SevenNet-0 (machine-learned potential) gives a neutral missing Ir atom in Ruddlesden–Popper Sr3Ir2O7 (Ccce) (supercell size: 48 atoms, reference: pure elements) a ΔEf of 0.25 eV. PBEsol predicts that cubic perovskite CsPbF3 has an atomic volume of 22.2 Å³ per atom. Measurements on it find a volume of 21.77 Å³/atom (diffraction).